Relaxed structures from a DFT study of Sn on Sb's site in AlSb (F-43m)

They can include metastable forms and reference structures, such as a clean host or a free molecule. Learned potentials proposed many of the starting structures, and made any amorphous part.

A periodic cell (Al27Sb26Sn, charge -1), relaxed in r2SCAN+rVV10:
54
Lattice="9.2372 0 -9.2372 0 9.2372 -9.2372 9.2372 9.2372 0" pbc="T T T"
Al 12.295 12.286 -18.454
Al 15.399 15.403 -18.46
Al 9.281 9.269 -18.433
Sb 13.855 13.856 -16.956
Sn 10.781 10.799 -16.934
Sb 16.938 16.944 -16.946
Al 9.232 6.173 -15.387
Al 6.167 9.234 -15.391
Al 12.281 9.268 -15.434
Al 9.257 12.284 -15.421
Al 15.378 12.316 -15.394
Al 12.318 15.378 -15.399
Sb 10.791 7.708 -13.857
Sb 7.692 10.792 -13.851
Sb 13.85 10.758 -13.865
Sb 16.937 13.848 -13.858
Sb 10.759 13.854 -13.865
Sb 13.851 16.932 -13.861
Al 9.237 3.08 -12.298
Al 12.306 6.167 -12.317
Al 3.084 9.232 -12.306
Al 9.234 9.235 -12.326
Al 15.401 9.26 -12.315
Al 6.16 12.317 -12.315
Al 12.319 12.317 -12.337
Al 9.258 15.398 -12.317
Al 15.395 15.389 -12.318
Sb 10.797 4.622 -10.776
Sb 7.699 7.696 -10.776
Sb 13.864 7.703 -10.782
Sb 4.624 10.792 -10.783
Sb 10.777 10.782 -10.783
Sb 16.948 10.76 -10.766
Sb 13.855 13.848 -10.777
Sb 7.699 13.87 -10.779
Sb 10.766 16.941 -10.774
Al 6.178 3.081 -9.24
Al 9.24 6.145 -9.24
Al 3.087 6.17 -9.243
Al 6.15 9.234 -9.241
Al 12.321 9.239 -9.24
Al 9.237 12.322 -9.239
Sb 7.702 4.623 -7.683
Sb 4.62 7.704 -7.685
Sb 10.778 7.697 -7.699
Sb 7.695 10.781 -7.699
Sb 13.862 10.783 -7.697
Sb 10.776 13.87 -7.698
Al 3.079 3.085 -6.157
Al 6.161 6.163 -6.17
Al 9.236 9.236 -6.156
Sb 4.621 4.63 -4.618
Sb 7.696 7.699 -4.612
Sb 10.778 10.78 -4.613

A periodic cell (Al27Sb26Sn, charge +1), relaxed in r2SCAN+rVV10:
54
Lattice="9.2372 0 -9.2372 0 9.2372 -9.2372 9.2372 9.2372 0" pbc="T T T"
Sn 10.783 10.72 -16.938
Sb 13.862 13.86 -16.93
Sb 16.933 16.923 -16.943
Al 9.237 6.17 -15.393
Al 12.309 9.261 -15.397
Al 15.39 12.319 -15.388
Sb 7.723 10.765 -13.881
Sb 13.863 10.756 -13.852
Sb 10.786 13.855 -13.854
Sb 16.932 13.853 -13.856
Sb 10.79 7.68 -13.85
Sb 13.861 16.946 -13.849
Al 6.158 6.167 -12.317
Al 9.253 9.247 -12.319
Al 15.401 9.252 -12.317
Al 12.328 12.318 -12.323
Al 18.465 12.319 -12.314
Sb 10.767 4.625 -10.787
Sb 7.688 7.713 -10.785
Sb 13.864 7.688 -10.779
Sb 4.592 10.769 -10.751
Sb 10.786 10.776 -10.777
Sb 16.934 10.758 -10.781
Sb 7.705 13.838 -10.773
Sb 13.858 13.852 -10.779
Sb 10.768 16.919 -10.78
Al 9.247 0.022 -9.232
Al 12.28 3.141 -9.206
Al 3.082 6.169 -9.238
Al 9.23 6.188 -9.249
Al 6.151 9.249 -9.221
Al 12.321 9.241 -9.241
Al 9.246 12.315 -9.229
Al 15.402 12.318 -9.249
Sb 7.699 4.619 -7.713
Sb 4.625 7.68 -7.686
Sb 10.779 7.696 -7.699
Sb 7.698 10.777 -7.69
Sb 13.857 10.777 -7.706
Sb 10.778 13.857 -7.697
Al 6.161 0.009 -6.172
Al 9.269 3.133 -6.188
Al 6.161 6.163 -6.157
Al 12.325 6.18 -6.153
Al 9.236 9.24 -6.157
Al 12.311 12.315 -6.164
Sb 4.621 4.599 -4.622
Sb 7.698 7.684 -4.618
Sb 10.77 10.774 -4.619
Al 3.064 0.008 -3.074
Al 6.16 3.093 -3.075
Al 3.087 6.167 -3.081
Al 9.24 6.165 -3.078
Al 6.167 6.168 -0.002

A periodic cell (Al27Sb26Sn, charge +1, net moment 2 μB), relaxed in r2SCAN+rVV10:
54
Lattice="9.2372 0 -9.2372 0 9.2372 -9.2372 9.2372 9.2372 0" pbc="T T T"
Sn 10.766 10.752 -16.957
Sb 13.861 13.849 -16.931
Sb 16.936 16.94 -16.939
Al 12.347 9.289 -15.355
Al 9.227 12.315 -15.358
Sb 10.775 7.709 -13.863
Sb 10.785 13.849 -13.856
Sb 16.939 13.869 -13.858
Sb 13.853 16.929 -13.859
Sb 7.685 10.754 -13.842
Sb 13.884 10.79 -13.831
Al 6.157 6.164 -12.318
Al 12.323 6.167 -12.317
Al 9.244 9.237 -12.299
Al 12.322 12.323 -12.304
Sb 10.774 4.603 -10.779
Sb 7.701 7.685 -10.773
Sb 13.853 7.695 -10.771
Sb 4.633 10.758 -10.794
Sb 10.781 10.78 -10.774
Sb 16.914 10.784 -10.798
Sb 7.707 13.859 -10.771
Sb 13.853 13.871 -10.772
Sb 10.768 16.941 -10.776
Al 18.447 9.273 -9.265
Al 3.114 12.318 -9.251
Al 3.067 6.172 -9.235
Al 9.248 6.156 -9.232
Al 6.173 9.24 -9.233
Al 12.314 9.241 -9.234
Al 9.244 12.317 -9.232
Al 15.382 12.318 -9.244
Sb 7.704 4.6 -7.708
Sb 4.609 7.712 -7.702
Sb 10.78 7.695 -7.697
Sb 7.702 10.779 -7.697
Sb 13.852 10.778 -7.699
Sb 10.777 13.859 -7.697
Al 0.004 6.171 -6.167
Al 6.16 6.166 -6.155
Al 12.317 6.157 -6.164
Al 9.242 9.241 -6.165
Al 15.386 9.236 -6.166
Al 6.173 12.324 -6.156
Al 12.31 12.315 -6.164
Sb 4.613 4.619 -4.628
Sb 7.706 7.693 -4.626
Sb 10.775 10.775 -4.622
Al 6.164 3.106 -3.078
Al 9.243 6.162 -3.08
Al 6.163 9.228 -3.08
Al 12.31 9.235 -3.088
Al 9.233 12.318 -3.092
Al 6.164 6.165 -0.001

A periodic cell (Al27Sb26Sn, net moment 1 μB), relaxed in r2SCAN+rVV10:
54
Lattice="9.2372 0 -9.2372 0 9.2372 -9.2372 9.2372 9.2372 0" pbc="T T T"
Al 9.264 9.263 -18.452
Sn 10.78 10.76 -16.935
Sb 13.859 13.855 -16.944
Sb 16.936 16.934 -16.943
Al 9.233 6.17 -15.39
Al 12.295 9.264 -15.418
Al 15.384 12.315 -15.392
Al 12.319 15.394 -15.396
Sb 10.789 7.694 -13.856
Sb 7.707 10.776 -13.865
Sb 13.854 10.758 -13.86
Sb 16.934 13.847 -13.857
Sb 10.771 13.855 -13.856
Sb 13.856 16.935 -13.857
Al 9.234 3.08 -12.305
Al 12.315 6.17 -12.318
Al 9.244 9.238 -12.322
Al 15.4 9.262 -12.316
Al 12.321 12.315 -12.33
Al 9.248 15.404 -12.315
Al 15.394 15.393 -12.318
Sb 10.785 4.622 -10.782
Sb 7.696 7.698 -10.781
Sb 13.864 7.699 -10.781
Sb 4.613 10.775 -10.768
Sb 10.779 10.778 -10.78
Sb 16.942 10.76 -10.772
Sb 13.856 13.847 -10.778
Sb 7.701 13.858 -10.775
Sb 10.77 16.933 -10.777
Al 6.171 3.08 -9.243
Al 12.292 3.096 -9.216
Al 3.086 6.169 -9.242
Al 9.237 6.161 -9.241
Al 15.399 6.17 -9.231
Al 6.155 9.237 -9.232
Al 12.319 9.24 -9.24
Al 9.242 12.32 -9.235
Sb 7.697 4.622 -7.693
Sb 4.622 7.693 -7.687
Sb 10.778 7.695 -7.698
Sb 7.696 10.779 -7.697
Sb 13.859 10.779 -7.7
Sb 10.777 13.865 -7.698
Al 6.163 0.001 -6.163
Al 3.077 3.083 -6.161
Al 9.262 3.095 -6.184
Al 6.16 6.169 -6.16
Al 9.236 9.241 -6.157
Sb 4.62 4.618 -4.619
Sb 7.697 7.697 -4.612
Sb 10.776 10.778 -4.616
Al 3.077 0.001 -3.075
Al 6.161 3.09 -3.077

A periodic cell (Al64Sb63Sn, charge +1), relaxed in r2SCAN+rVV10:
128
Lattice="-12.3163 0 12.3163 0 12.3163 12.3163 -12.3163 12.3163 0" pbc="T T T"
Al -3.066 0.004 3.06
Al -9.243 6.162 3.078
Al -6.151 9.221 3.082
Al -12.314 9.255 3.079
Sb -4.613 4.599 4.608
Sb -7.691 7.677 4.625
Sb -10.756 10.755 4.631
Sb -13.826 13.853 4.589
Al -12.298 12.32 6.147
Al -15.384 15.394 6.148
Al -6.154 6.141 6.16
Al -9.234 9.22 6.166
Al -3.076 9.225 6.155
Al -15.392 9.252 6.154
Al -6.151 12.309 6.164
Sb -7.705 4.599 7.699
Sb -10.786 7.688 7.703
Sb -4.618 7.678 7.697
Sb -13.853 10.788 7.694
Sb -7.692 10.759 7.699
Sb -16.938 13.846 7.699
Sb -10.765 13.854 7.694
Sb -13.846 16.915 7.695
Al -15.399 6.171 9.233
Al -9.241 6.162 9.229
Al -6.159 9.226 9.24
Al -18.481 9.25 9.243
Al -12.314 9.251 9.234
Al -15.39 12.324 9.247
Al -9.225 12.319 9.233
Al -3.083 12.308 9.232
Al -12.299 15.395 9.243
Al -15.398 18.458 9.233
Al -12.32 21.536 9.229
Al -9.257 0.005 9.252
Al -6.172 3.078 9.25
Sb -10.785 4.625 10.77
Sb -13.863 7.714 10.769
Sb -7.704 7.681 10.782
Sb -16.943 10.786 10.782
Sb -10.774 10.787 10.774
Sb -4.619 10.758 10.774
Sb -20.047 13.855 10.809
Sb -13.853 13.866 10.783
Sb -7.692 13.863 10.772
Sb -16.938 16.916 10.785
Sb -10.771 16.944 10.782
Sb -13.862 19.992 10.771
Al -12.308 0.017 12.323
Al -12.325 6.179 12.307
Al -15.4 9.249 12.319
Al -9.235 9.248 12.313
Al -21.556 9.255 12.322
Al -18.49 12.321 12.336
Al -12.316 12.324 12.318
Al -6.153 12.319 12.305
Al -15.393 15.396 12.333
Al -9.236 15.4 12.314
Al -18.468 18.479 12.319
Al -12.315 18.479 12.323
Al -15.402 21.536 12.313
Al -9.282 3.122 12.361
Sb -13.856 4.618 13.845
Sb -16.928 7.686 13.848
Sb -4.614 13.855 13.844
Sb -7.701 16.943 13.849
Sb -13.866 23.069 13.836
Sb -10.777 7.703 13.853
Sb -20.004 10.757 13.877
Sb -13.86 10.786 13.859
Sb -7.696 10.787 13.851
Sn -23.09 13.793 13.853
Sb -16.94 13.855 13.867
Sb -10.78 13.864 13.856
Sb -20.007 16.941 13.867
Sb -13.858 16.942 13.865
Sb -16.942 20.004 13.867
Sb -10.778 20.019 13.858
Al -12.271 3.114 15.355
Al -15.397 6.158 15.389
Al -9.231 6.181 15.401
Al -12.318 9.248 15.395
Al -6.157 9.252 15.392
Al -21.563 12.335 15.392
Al -15.401 12.319 15.406
Al -9.242 12.323 15.392
Al -18.481 15.392 15.41
Al -12.322 15.399 15.399
Al -6.162 15.396 15.379
Al -15.399 18.477 15.406
Sb -13.849 7.68 16.927
Sb -16.933 10.759 16.938
Sb -10.783 10.786 16.937
Sb -20.002 13.832 16.947
Sb -13.865 13.861 16.94
Sb -7.706 13.866 16.928
Sb -23.079 16.936 16.94
Sb -16.944 16.937 16.943
Sb -10.788 16.94 16.934
Sb -20.009 20.03 16.941
Sb -13.857 20.021 16.934
Sb -16.931 23.105 16.931
Al -9.243 9.25 18.478
Al -12.329 12.319 18.478
Al -6.17 12.324 18.467
Al -21.536 15.393 18.472
Al -15.407 15.397 18.48
Al -9.255 15.395 18.472
Al -24.628 18.475 18.477
Al -18.472 18.49 18.477
Al -12.326 18.479 18.476
Sb -13.859 10.758 20.011
Sb -16.933 13.838 20.015
Sb -10.79 13.854 20.019
Sb -20.004 16.939 20.011
Sb -13.867 16.936 20.014
Sb -23.086 20.001 20.007
Sb -16.936 20.031 20.015
Sb -20.021 23.102 20.021
Al -18.467 15.396 21.544
Al -12.332 15.396 21.559
Al -21.546 18.477 21.553
Sb -13.867 13.832 23.08
Sb -16.933 16.936 23.082
Sb -20.018 20.02 23.096
Sb -23.113 23.068 23.083
Al -15.39 15.394 24.616
Al -18.474 18.478 24.624

A periodic cell (Al64Sb63Sn, net moment 1 μB), relaxed in r2SCAN+rVV10:
128
Lattice="-12.3163 0 12.3163 0 12.3163 12.3163 -12.3163 12.3163 0" pbc="T T T"
Al -9.241 6.17 3.077
Al -6.152 9.227 3.078
Al -12.32 9.253 3.082
Al -15.377 12.317 3.063
Sb -4.614 4.606 4.615
Sb -7.691 7.689 4.625
Sb -10.755 10.763 4.623
Sb -13.836 13.859 4.598
Al -12.302 12.316 6.139
Al -6.156 6.146 6.159
Al -15.397 9.246 6.157
Al -9.238 9.227 6.165
Al -3.077 9.233 6.16
Al -6.153 12.315 6.163
Al -15.388 15.387 6.151
Al -12.315 18.479 6.165
Sb -7.7 4.607 7.701
Sb -10.786 7.691 7.698
Sb -4.616 7.683 7.697
Sb -13.849 10.786 7.69
Sb -7.695 10.768 7.7
Sb -16.935 13.843 7.698
Sb -10.772 13.856 7.688
Sb -13.852 16.921 7.695
Al -9.235 6.169 9.232
Al -18.476 9.246 9.238
Al -12.316 9.243 9.234
Al -6.153 9.235 9.236
Al -15.389 12.315 9.244
Al -9.231 12.324 9.231
Al -3.08 12.311 9.236
Al -18.482 15.387 9.244
Al -12.303 15.395 9.238
Al -15.394 18.462 9.238
Al -12.314 21.54 9.232
Al -12.32 3.076 9.256
Al -21.569 12.316 9.256
Sb -10.767 4.628 10.768
Sb -13.862 7.706 10.77
Sb -7.694 7.701 10.78
Sb -16.942 10.786 10.785
Sb -10.772 10.785 10.773
Sb -4.619 10.767 10.78
Sb -20.034 13.858 10.797
Sb -13.852 13.865 10.781
Sb -7.692 13.865 10.773
Sb -16.937 16.921 10.779
Sb -10.775 16.945 10.78
Sb -13.86 20.003 10.773
Al -15.376 3.076 12.313
Al -9.275 3.091 12.349
Al -12.325 6.157 12.307
Al -6.151 6.163 12.316
Al -15.397 9.244 12.318
Al -9.24 9.24 12.32
Al -21.552 9.253 12.315
Al -24.612 12.341 12.334
Al -18.492 12.316 12.332
Al -12.314 12.32 12.318
Al -6.152 12.324 12.311
Al -15.394 15.395 12.33
Al -9.234 15.402 12.314
Al -12.312 18.485 12.321
Al -15.401 21.541 12.319
Sb -16.932 7.69 13.848
Sb -20.009 16.939 13.844
Sb -13.86 23.079 13.833
Sb -13.861 4.627 13.866
Sb -10.776 7.683 13.853
Sb -20.011 10.764 13.878
Sb -13.858 10.785 13.862
Sb -7.693 10.786 13.851
Sn -23.093 13.827 13.855
Sb -16.943 13.856 13.862
Sb -10.775 13.865 13.857
Sb -4.609 13.859 13.851
Sb -13.853 16.945 13.859
Sb -7.7 16.947 13.854
Sb -16.938 20.005 13.865
Sb -10.777 20.027 13.857
Al -12.281 3.09 15.359
Al -15.399 6.167 15.398
Al -12.308 9.24 15.391
Al -6.158 9.242 15.394
Al -21.574 12.342 15.377
Al -15.399 12.324 15.404
Al -9.238 12.319 15.395
Al -18.493 15.391 15.399
Al -12.318 15.402 15.399
Al -6.159 15.396 15.383
Al -21.55 18.468 15.399
Al -15.4 18.471 15.406
Sb -13.847 7.698 16.933
Sb -16.932 10.768 16.938
Sb -10.78 10.785 16.94
Sb -20.007 13.833 16.942
Sb -13.856 13.863 16.943
Sb -7.702 13.867 16.932
Sb -23.105 16.939 16.94
Sb -16.945 16.925 16.935
Sb -10.779 16.947 16.934
Sb -20.016 20.019 16.932
Sb -13.86 20.017 16.938
Sb -16.93 23.104 16.926
Al -9.238 9.241 18.475
Al -12.32 12.321 18.483
Al -6.166 12.316 18.468
Al -21.55 15.391 18.456
Al -15.403 15.396 18.482
Al -9.249 15.397 18.475
Al -18.479 18.474 18.471
Al -12.328 18.472 18.479
Sb -13.854 10.766 20.014
Sb -16.931 13.842 20.017
Sb -10.781 13.858 20.024
Sb -20.016 16.925 20.004
Sb -13.858 16.925 20.025
Sb -23.084 20.006 20.011
Sb -16.942 20.02 20.008
Sb -20.024 23.102 20.021
Al -18.467 15.397 21.544
Al -21.545 18.471 21.55
Al -15.401 18.478 21.549
Sb -13.862 13.833 23.087
Sb -16.925 16.925 23.092
Sb -20.014 20.018 23.089
Sb -23.116 23.077 23.089
Al -18.471 18.473 24.621

A periodic cell (Al64Sb63Sn, charge -1), relaxed in r2SCAN+rVV10:
128
Lattice="-12.3163 0 12.3163 0 12.3163 12.3163 -12.3163 12.3163 0" pbc="T T T"
Al -6.153 3.08 3.088
Al -9.237 6.167 3.083
Al -12.32 9.25 3.086
Al -15.384 12.314 3.086
Sb -4.616 4.63 4.624
Sb -7.696 7.712 4.619
Sb -10.765 10.781 4.62
Sb -13.862 13.871 4.623
Al -12.323 12.315 6.145
Al -9.232 3.082 6.168
Al -12.318 6.154 6.161
Al -6.16 6.169 6.157
Al -9.245 9.246 6.158
Al -15.402 15.39 6.162
Sb -7.691 4.629 7.7
Sb -10.776 7.699 7.692
Sb -4.618 7.71 7.698
Sb -13.857 10.769 7.692
Sb -7.696 10.787 7.692
Sb -16.938 13.849 7.698
Sb -10.782 13.856 7.691
Sb -13.863 16.943 7.696
Al -9.243 6.165 9.235
Al -3.078 6.168 9.239
Al -12.32 9.232 9.234
Al -6.158 9.252 9.238
Al -15.4 12.304 9.233
Al -9.241 12.32 9.232
Al -18.472 15.391 9.235
Al -12.322 15.396 9.23
Al -6.157 15.39 9.236
Al -9.238 18.464 9.239
Al -12.314 3.079 9.254
Al -21.549 12.314 9.252
Sb -10.76 4.623 10.772
Sb -13.854 7.692 10.777
Sb -7.69 7.701 10.77
Sb -16.941 10.772 10.778
Sb -10.776 10.773 10.772
Sb -4.611 10.78 10.78
Sb -20.011 13.872 10.774
Sb -13.864 13.853 10.768
Sb -7.699 13.851 10.78
Sb -16.935 16.943 10.772
Sb -10.784 16.93 10.781
Sb -13.855 20.023 10.778
Al -15.38 3.078 12.319
Al -12.318 6.141 12.314
Al -21.551 9.249 12.317
Al -15.399 9.23 12.311
Al -9.236 9.231 12.314
Al -18.489 12.314 12.312
Al -12.322 12.312 12.309
Al -6.151 12.319 12.322
Al -21.582 15.367 12.343
Al -15.401 15.395 12.312
Al -9.239 15.392 12.321
Al -18.472 18.479 12.322
Al -12.316 18.482 12.319
Al -6.161 18.466 12.315
Al -15.392 21.558 12.329
Al -24.597 12.347 12.353
Sb -16.943 13.856 13.85
Sb -20.01 16.937 13.839
Sb -13.855 23.096 13.848
Sb -13.858 4.621 13.871
Sb -16.943 7.696 13.851
Sb -10.776 7.688 13.853
Sb -20.015 10.779 13.868
Sb -13.857 10.769 13.852
Sb -7.693 10.771 13.854
Sb -10.776 13.842 13.858
Sn -23.091 13.862 13.854
Sb -4.613 13.858 13.863
Sb -13.85 16.927 13.851
Sb -7.7 16.932 13.865
Sb -16.927 20.01 13.857
Sb -10.778 20.021 13.86
Al -15.398 6.164 15.386
Al -18.472 9.245 15.386
Al -12.315 9.23 15.393
Al -21.588 12.348 15.361
Al -15.397 12.319 15.386
Al -9.23 12.31 15.401
Al -24.606 15.362 15.365
Al -18.491 15.394 15.393
Al -12.312 15.391 15.399
Al -21.554 18.456 15.393
Al -15.394 18.463 15.395
Al -18.473 21.544 15.396
Sb -13.862 7.702 16.939
Sb -16.932 10.785 16.933
Sb -10.775 10.769 16.938
Sb -20.016 13.841 16.932
Sb -13.854 13.849 16.936
Sb -7.694 13.853 16.945
Sb -23.11 16.934 16.933
Sb -16.937 16.925 16.932
Sb -10.772 16.934 16.938
Sb -20.017 20.006 16.932
Sb -13.855 20.003 16.932
Sb -16.934 23.084 16.933
Al -12.313 6.158 18.471
Al -15.393 9.25 18.476
Al -18.473 12.329 18.47
Al -12.309 12.317 18.481
Al -21.557 15.393 18.457
Al -15.395 15.392 18.475
Al -18.477 18.466 18.473
Al -21.552 21.543 18.478
Al -15.398 21.542 18.474
Al -18.473 24.62 18.479
Sb -13.849 10.778 20.022
Sb -16.931 13.85 20.015
Sb -10.771 13.857 20.023
Sb -20.018 16.924 20.012
Sb -13.853 16.927 20.016
Sb -23.094 20.004 20.017
Sb -16.937 20.003 20.015
Sb -20.018 23.085 20.019
Al -15.389 12.326 21.558
Al -15.395 18.466 21.556
Al -18.477 21.543 21.556
Al -24.618 21.554 21.556
Sb -13.851 13.842 23.098
Sb -16.935 16.925 23.096
Sb -20.02 20.006 23.097
Sb -23.103 23.094 23.096

A periodic cell (Al27Sb26Sn, charge -1), relaxed in HSE06:
54
Lattice="9.2372 0 -9.2372 0 9.2372 -9.2372 9.2372 9.2372 0" pbc="T T T"
Al 12.295 12.286 -18.454
Al 15.399 15.403 -18.46
Al 9.281 9.269 -18.433
Sb 13.855 13.856 -16.956
Sn 10.781 10.799 -16.934
Sb 16.938 16.944 -16.946
Al 9.232 6.173 -15.387
Al 6.167 9.234 -15.391
Al 12.281 9.268 -15.434
Al 9.257 12.284 -15.421
Al 15.378 12.316 -15.394
Al 12.318 15.378 -15.399
Sb 10.791 7.708 -13.857
Sb 7.692 10.792 -13.851
Sb 13.85 10.758 -13.865
Sb 16.937 13.848 -13.858
Sb 10.759 13.854 -13.865
Sb 13.851 16.932 -13.861
Al 9.237 3.08 -12.298
Al 12.306 6.167 -12.317
Al 3.084 9.232 -12.306
Al 9.234 9.235 -12.326
Al 15.401 9.26 -12.315
Al 6.16 12.317 -12.315
Al 12.319 12.317 -12.337
Al 9.258 15.398 -12.317
Al 15.395 15.389 -12.318
Sb 10.797 4.622 -10.776
Sb 7.699 7.696 -10.776
Sb 13.864 7.703 -10.782
Sb 4.624 10.792 -10.783
Sb 10.777 10.782 -10.783
Sb 16.948 10.76 -10.766
Sb 13.855 13.848 -10.777
Sb 7.699 13.87 -10.779
Sb 10.766 16.941 -10.774
Al 6.178 3.081 -9.24
Al 9.24 6.145 -9.24
Al 3.087 6.17 -9.243
Al 6.15 9.234 -9.241
Al 12.321 9.239 -9.24
Al 9.237 12.322 -9.239
Sb 7.702 4.623 -7.683
Sb 4.62 7.704 -7.685
Sb 10.778 7.697 -7.699
Sb 7.695 10.781 -7.699
Sb 13.862 10.783 -7.697
Sb 10.776 13.87 -7.698
Al 3.079 3.085 -6.157
Al 6.161 6.163 -6.17
Al 9.236 9.236 -6.156
Sb 4.621 4.63 -4.618
Sb 7.696 7.699 -4.612
Sb 10.778 10.78 -4.613

A periodic cell (Al27Sb26Sn, net moment 1 μB), relaxed in HSE06:
54
Lattice="9.2372 0 -9.2372 0 9.2372 -9.2372 9.2372 9.2372 0" pbc="T T T"
Al 9.246 9.245 -18.467
Al 15.399 15.396 -18.467
Sn 10.788 10.715 -16.935
Sb 13.861 13.868 -16.92
Sb 16.934 16.927 -16.942
Al 9.235 6.158 -15.393
Al 12.313 9.239 -15.389
Sb 7.721 10.772 -13.881
Sb 13.863 10.766 -13.851
Sb 10.796 13.866 -13.853
Sb 16.933 13.853 -13.853
Sb 10.783 7.682 -13.846
Sb 13.863 16.954 -13.849
Al 6.159 6.158 -12.316
Al 9.253 9.238 -12.32
Al 15.4 9.248 -12.315
Al 12.324 12.306 -12.319
Al 9.249 15.396 -12.316
Sb 10.764 4.633 -10.784
Sb 7.69 7.717 -10.783
Sb 13.868 7.69 -10.781
Sb 4.593 10.776 -10.752
Sb 10.778 10.779 -10.771
Sb 16.937 10.764 -10.778
Sb 7.697 13.858 -10.781
Sb 13.859 13.852 -10.779
Sb 10.771 16.927 -10.778
Al 12.287 3.144 -9.21
Al 3.083 6.159 -9.24
Al 9.233 6.181 -9.244
Al 6.152 9.24 -9.222
Al 12.326 9.234 -9.244
Al 9.238 12.321 -9.238
Al 15.401 12.306 -9.245
Sb 7.696 4.628 -7.713
Sb 4.624 7.687 -7.69
Sb 10.776 7.71 -7.7
Sb 7.704 10.779 -7.698
Sb 13.854 10.781 -7.7
Sb 10.778 13.858 -7.698
Al 3.079 3.081 -6.158
Al 9.263 3.139 -6.179
Al 6.161 6.16 -6.159
Al 12.323 6.181 -6.156
Al 9.232 9.235 -6.152
Al 15.4 9.236 -6.175
Al 6.156 12.307 -6.153
Sb 4.627 4.614 -4.616
Sb 7.697 7.689 -4.611
Sb 10.776 10.78 -4.621
Al 6.16 3.084 -3.076
Al 3.082 6.158 -3.078
Al 12.303 9.238 -3.074
Al 9.232 12.308 -3.075

A periodic cell (Al27Sb26Sn, charge +1, net moment 2 μB), relaxed in HSE06 with forces of up to 0.13 eV/Å left:
54
Lattice="9.2372 0 -9.2372 0 9.2372 -9.2372 9.2372 9.2372 0" pbc="T T T"
Sn 10.759 10.737 -16.964
Sb 13.867 13.853 -16.921
Sb 16.931 16.94 -16.938
Al 12.369 9.282 -15.333
Al 9.213 12.335 -15.335
Sb 10.77 7.707 -13.859
Sb 16.942 13.872 -13.858
Sb 13.856 16.928 -13.856
Sb 7.681 10.741 -13.84
Sb 13.892 10.803 -13.822
Sb 10.795 13.853 -13.847
Al 6.159 6.161 -12.318
Al 9.245 9.237 -12.291
Al 12.323 12.322 -12.293
Sb 10.767 4.604 -10.781
Sb 7.7 7.684 -10.774
Sb 13.852 7.698 -10.771
Sb 4.636 10.742 -10.797
Sb 10.781 10.78 -10.768
Sb 16.905 10.791 -10.807
Sb 7.706 13.855 -10.772
Sb 13.854 13.875 -10.771
Sb 10.77 16.939 -10.782
Al 18.428 9.263 -9.288
Al 3.136 12.337 -9.267
Al 9.247 6.161 -9.233
Al 6.182 9.239 -9.231
Al 12.315 9.24 -9.234
Al 9.244 12.318 -9.232
Al 15.376 12.314 -9.247
Al 12.302 15.406 -9.237
Sb 7.699 4.601 -7.715
Sb 4.612 7.71 -7.707
Sb 10.78 7.697 -7.699
Sb 7.709 10.779 -7.696
Sb 13.849 10.779 -7.699
Sb 10.777 13.86 -7.697
Al 0.002 6.168 -6.17
Al 12.317 6.164 -6.163
Al 9.243 9.239 -6.163
Al 15.378 9.234 -6.17
Al 6.183 12.322 -6.155
Al 12.309 12.315 -6.166
Al 6.159 6.166 -6.146
Sb 4.612 4.615 -4.629
Sb 7.706 7.697 -4.625
Sb 10.775 10.778 -4.626
Al 6.161 3.111 -3.079
Al 3.094 6.166 -3.08
Al 9.235 6.162 -3.08
Al 6.161 9.224 -3.081
Al 12.305 9.233 -3.097
Al 9.231 12.315 -3.098
Al 6.164 6.165 -0.008

A periodic cell (Al27Sb26Sn, charge +1), relaxed in HSE06:
54
Lattice="9.2372 0 -9.2372 0 9.2372 -9.2372 9.2372 9.2372 0" pbc="T T T"
Sn 10.782 10.682 -16.939
Sb 13.868 13.861 -16.918
Sb 16.93 16.921 -16.948
Al 9.237 6.172 -15.395
Al 12.322 9.258 -15.38
Sb 7.731 10.744 -13.887
Sb 16.934 13.86 -13.855
Sb 10.791 7.678 -13.846
Sb 13.87 10.77 -13.844
Sb 10.799 13.861 -13.844
Sb 13.867 16.95 -13.847
Al 6.159 6.166 -12.316
Al 9.264 9.239 -12.308
Al 15.397 9.246 -12.318
Al 12.331 12.314 -12.308
Sb 10.76 4.625 -10.791
Sb 7.688 7.713 -10.784
Sb 13.86 7.689 -10.778
Sb 10.787 10.778 -10.769
Sb 16.923 10.77 -10.791
Sb 7.705 13.837 -10.773
Sb 13.86 13.86 -10.777
Sb 10.766 16.919 -10.785
Sb 4.588 10.747 -10.747
Al 18.466 9.257 -9.252
Al 12.292 3.174 -9.218
Al 3.08 6.172 -9.238
Al 9.23 6.184 -9.246
Al 6.163 9.243 -9.21
Al 12.319 9.234 -9.238
Al 9.249 12.317 -9.228
Al 15.391 12.312 -9.248
Sb 7.691 4.621 -7.717
Sb 4.627 7.681 -7.686
Sb 10.779 7.69 -7.698
Sb 7.708 10.779 -7.69
Sb 13.849 10.777 -7.706
Sb 10.777 13.866 -7.698
Al 9.26 3.173 -6.174
Al 6.157 6.166 -6.152
Al 12.328 6.183 -6.151
Al 9.239 9.234 -6.159
Al 15.392 9.24 -6.186
Al 12.306 12.316 -6.17
Al 6.165 12.314 -6.148
Sb 4.617 4.597 -4.626
Sb 7.698 7.688 -4.619
Sb 10.77 10.777 -4.627
Al 6.161 3.103 -3.079
Al 3.089 6.165 -3.081
Al 9.233 6.165 -3.079
Al 12.292 9.24 -3.086
Al 9.227 12.314 -3.087
Al 6.163 6.165 -0.007
